[r2SCAN+D3(BJ)-ATM] tin platinum oxide (SnPt2O6) (C2/m, #12), two-dimensional structure, 2-layer: calculated smallest valence-to-conduction band gap at the same k-point = 2.314 eV
[HSE] rubidium cadmium oxide (Rb2CdO2) (Pbcn, #60), (010) facet, 9.5 Å thick film: calculated smallest valence-to-conduction band gap at the same k-point = 1.864 eV
[DFT-LDA] strontium lead fluoride (SrPb2F6) (Immm, #71), (001) facet, 18.6 Å thick film: calculated smallest valence-to-conduction band gap at the same k-point = 4.376 eV
[MS1] BaN6 (P21/m): calculated smallest valence-to-conduction band gap at the same k-point = 4.330 eV
[DFT-LDA] lanthanum selenide (LaSe2) (P2_1/c, #14), (001) facet, 8.4 Å thick film: calculated smallest valence-to-conduction band gap at the same k-point = 1.491 eV
[r²SCAN] InGaSe3 (Cc): calculated smallest valence-to-conduction band gap at the same k-point = 1.309 eV
[GW (G0W0@r2SCAN)] Rh2O3(II)-type Ga2O3, (100) facet, 3.7 Å thick film: calculated smallest valence-to-conduction band gap at the same k-point = 4.737 eV; vs experimental value: bulk Ga2O3 (β, C2/m): smallest direct gap 4.9 eV (ARPES)
[r²SCAN] strontium zirconium tin oxide (Sr2ZrSnO6) (P2_1/c, #14), (010) facet, 11.5 Å thick film: calculated smallest valence-to-conduction band gap at the same k-point = 3.220 eV
[WC] B2C2Sr (I4/mcm, #140): calculated smallest valence-to-conduction band gap at the same k-point = 0.498 eV
[HSE] InGa4PAs4 (Imm2), (010) surface, 4.0 Å film: calculated smallest valence-to-conduction band gap at the same k-point = 2.072 eV
[HSE12] InGaN2 (Pmc21), (010) surface, 11.6 Å film: calculated smallest valence-to-conduction band gap at the same k-point = 1.861 eV; vs experimental value: In0.5Ga0.5N (alloy, wurtzite, P63mc): band gap 1.75 eV (film, 295 K, optical absorption)
[r²SCAN] RbK2H2F (I4/mmm), (110) surface, 11.2 Å film: calculated smallest valence-to-conduction band gap at the same k-point = 3.512 eV
[HSE12s] ordered CsCuS0.5Se0.5 (Amm2, #38), (010) facet, 5.4 Å thick film: calculated smallest valence-to-conduction band gap at the same k-point = 2.335 eV
[HSE] Pb3Zn2S5 (C2/m), (010) surface, 8.2 Å film: calculated smallest valence-to-conduction band gap at the same k-point = 2.176 eV
[HSEsol] BiInO3 (Pna21), (010) surface, 8.4 Å film: calculated smallest valence-to-conduction band gap at the same k-point = 3.847 eV
[r²SCAN] cesium potassium iodide (Cs2KI3) (P-3m1, #164), (11-20) facet, 5.2 Å thick film: calculated smallest valence-to-conduction band gap at the same k-point = 4.447 eV
[sX-LDA] scheelite-type YVO4 (I41/a): calculated smallest valence-to-conduction band gap at the same k-point = 4.497 eV; vs experimental value: YVO4 (I41/amd): band gap 3.5 eV (host of activated phosphor)
[HSE] MgZn2P2 (P-3m1), (11-20) surface, 3.9 Å film: calculated smallest valence-to-conduction band gap at the same k-point = 2.168 eV
[sX-LDA] Cd2HgSSe2 (Cmc2_1, #36), (010) facet, 7.4 Å thick film: calculated smallest valence-to-conduction band gap at the same k-point = 1.761 eV
[HISS] ordered In0.5Ga0.5Se0.5Te0.5 (P3m1, #156), two-dimensional structure, 1-layer slab: calculated smallest valence-to-conduction band gap at the same k-point = 1.465 eV
[r2SCAN+SOC] ordered In0.4Al0.6P0.4As0.6 (C2, #5), (100) facet, 9.1 Å thick film: calculated smallest valence-to-conduction band gap at the same k-point = 1.402 eV
[HISS] melilite-type Be2O7SiY2: calculated smallest valence-to-conduction band gap at the same k-point = 7.944 eV
[HSE] Cd3STe2 (Imm2, #44): calculated smallest valence-to-conduction band gap at the same k-point = 1.365 eV
[GGA-PBEsol] CdGeK2Se4 (I-42m, #121), (100) facet, 7.9 Å thick film: calculated smallest valence-to-conduction band gap at the same k-point = 2.167 eV